Computed values

Cs$_2$Te (Fm-3m, cubic)
functional: RPA@r²SCAN
formation energy per atom: -1.24 eV per atom
observed: Cs2Te (Pnma): formation enthalpy = -363 kJ/mol (at 298.15 K, by solution calorimetry)